First-principles data

When PdNiGeSi(110) [Pmm2, #25] (7.1 Å thick film) is calculated with DFT-PBEsol, the average DOS within approximately ±0.2 eV of the Fermi level is 0.404 states/eV per atom.
When a freestanding sheet of tetragonal FeTe [P4/nmm, #129] (1L) is calculated with PBE+D2, the work function φ is 4.34 eV. As measured, FeTe (P4/nmm) has a work function of 4.43 eV (film, 10 layers, (001) face, UPS).
When a freestanding sheet of As2Se3 is calculated with DFT-PBEsol, the valence band maximum below the vacuum level is 5.24 eV.
When the neutral Pd vacancy (site 2 of 2) in PtPd3Ni2Si3 [Amm2, #38] (36-atom supercell, elemental reference states) is calculated with DFT-PBEsol, the E_f is 1.81 eV.
We ran DFT-PBE on VPtSi [F-43m, #216] and found that its average DOS within approximately ±0.2 eV of the Fermi level is 0.805 states/eV per atom, its average vF is 1.636 10⁵ m/s, its spin polarization near the Fermi level is 98.80 % and its maximum site-projected spin moment is 1.036 μB.
When HfSSe [C2/m, #12] is calculated with SevenNet-l3i5+D3(BJ) (machine-learned potential), the mean atomic volume is 23.1 Å³ per atom.
When YAgIn [I4mm, #107] is calculated with DFT-PBE, the compression modulus is 62 GPa.
We ran PET-OMat-S (machine-learned potential) on TaTiSi2(11-20) [R-3m, #166] (5.4 Å thick film) and found that its specific surface energy is 1.79 J/m².
When a W-for-Ti substitution in Ti2CrN3 [P-3m1, #164] (25% W doping) is calculated with WC, the average DOS within approximately ±0.4 eV of the Fermi level is 0.477 states/eV per atom, the spin polarization near the Fermi level is -0.87 %, the net magnetic moment of the simulation cell (spin only) is 4.34 μB and the maximum site-projected spin moment is 2.200 μB.
When the (11-20) surface of GeSi3C3Sn [R3m] (8.4 Å film) is calculated with DFT-r2SCAN, the E_vac − E_CBM is 4.47 eV.
We ran bond-order (force field) on wurtzite GaAs(10-10) (14.0 Å thick film) and found that its specific surface energy is 0.94 J/m². Experiment gives GaAs (F-43m) a surface energy of 0.87 J/m² ((110) face, fracture energy, fracture experiments).
We ran HSE06@PBE on Mg2ZnS3(11-20) [P-3m1, #164] (5.4 Å thick film) (remark: doubtful: the step to a band edge, which was taken from another method's bands, may not hold here) and found that its valence band maximum below the vacuum level is 5.33 eV.
When a sheet of InGa5Te6 [Cm] (2 layers) is calculated with DFT-HSE06, the valence band maximum below the vacuum level is 5.27 eV.
We ran PW91 on the (11-20) surface of ZrTiC [R3m] (8.0 Å film) and found that its work function φ is 2.42 eV.
When rocksalt RbBr(110) (4.8 Å thick film) is calculated with PBE+D3, the calculated Eg (direct) is 4.072 eV. In experiments on bulk RbBr (rocksalt, Fm-3m), the band gap is 7.4 eV.
When a sheet of In3TeSeS is calculated with PET-OMAD-S (machine-learned potential), the mixing enthalpy ΔH_mix with respect to In3Se2S and In3Te2S in the same 2D structure is -2.500 meV per atom.